CaIrO3 (space group Cmcm) was studied in DFT-r2SCAN, where its magnetization M equals 0.20 μB per atom. In the lab, it shows a saturation moment per atom of 0.008 μB (polycrystal, 5 K, SQUID magnetometry).
Within DFT-PBEsol, SrCoPdGa (space group P21/m) (2 + 2 superlattice) is found to have a magnetization M of 0.24 μB per atom.